Calculated properties

Task: estimate the PBE+D3 result for ordered GaAs0.8Sb0.2 (space group Cm, No. 8).
Answer: ΔE_f -0.32 eV/atom

Q: What does GGA-PBEsol give for ordered In0.5Ga0.5P (space group P-4m2, No. 115) (in the InGaAs2 lattice) (remark: without LO-TO splitting)?
A: The maximum zone-center phonon frequency (no LO-TO splitting) is 291 cm^-1.
Experiment gives unstrained In0.5Ga0.5P (alloy, F-43m) a highest zone-centre phonon of 372 cm⁻¹ (infrared transmission).

Q: What does GGA-PBEsol give for intermetallic AuIn4 (space group Ccce, No. 68)?
A: The average volume per atom is 24.2 A^3/atom.

Q: What does GGA-PBE give for a two-dimensional structure of GeBi2Te4 (uniaxial strain of -0.5% in the sheet plane, transverse to the shortest primitive vector)?
A: The mean nearest-neighbour (NN) spacing is 3.037 Å, the geometric thickness (center to center of the outermost atoms) is 11.37 Å, the shortest center-to-vertex distance in the Ge coordination polyhedron is 2.853 Å, the first-shell Ge bond distance (max.) is 2.861 Å and the lateral strain ε_lat (in-plane) is 0.126 %.

Q: What does vdW-DF-C09 give for intermetallic ScY2Zn8In (space group Pmm2, No. 25)?
A: The ΔE_f is -0.34 eV/atom.

Task: estimate the GGA-PBEsol result for the hafnium niobium tantalum silicide Hf4NbTa5Si6 (space group P3, No. 143).
Answer: ΔE_f -0.66 eV/atom

Task: estimate the GGA-PBE result for ordered Hf0.5Zr0.5N (space group C2/m, No. 12).
Answer: average volume per atom 11.9 A^3/atom

Task: estimate the GGA-PBE result for the indium gold oxide InAu7O4 (space group C2/m, No. 12).
Answer: Debye temperature from elastic constants 88.23 K

Q: What does r²SCAN give for ZrTaTi2Si4 (space group Pmmm)?
A: The DOS within ~0.2 eV of E_F is 0.509 states/eV per atom.

Task: estimate the MACE-MPA-0 (machine-learned potential) result for Ba2Sn2Se3Te3 (space group P-6m2).
Answer: average volume per atom 33.5 A^3/atom

Q: What does GGA-PBEsol give for intermetallic YFe5 (space group P6/mmm, No. 191)?
A: The DOS within ~0.2 eV of E_F is 0.867 states/eV per atom, the spin polarisation near the Fermi level is 12.59 % and the largest local magnetic moment (spin contribution) is 2.034 μ_B.

Task: estimate the PW91 result for PtCoGeSi (space group Pm) (remark: doubtful: it includes the strain energy of another functional's geometry).
Answer: ΔE_f -0.47 eV/atom

Task: estimate the GFN1-xTB (tight binding) result for open-framework Si (Si24) ((100) biaxial strain, ε = -3%) (remark: doubtful: the gap is so narrow that the bands may be inverted).
Answer: electron effective mass m* 0.48 m0
Experiment gives unstrained Si (Fd-3m) an electron mass of 0.26 mₑ (a conductivity mass).

Task: estimate the DFT-LDA result for BiBr (space group C2/m) (on the lattice of BiI).
Answer: computed band gap E_g 0.25 eV

Task: estimate the PET-MAD-S 1.6+D3(BJ) (machine-learned potential) result for ZnN2O6 (space group Pa-3, No. 205) (uniaxially strained by +1.5% along [111]).
Answer: elastic strain energy 0.456 meV per atom and axial stress under uniaxial loading (tensile positive) 0.875 GPa

Task: estimate the HSE result for a two-dimensional structure of molybdenum sulfide MoS2.
Answer: computed lowest direct bandgap 2.316 eV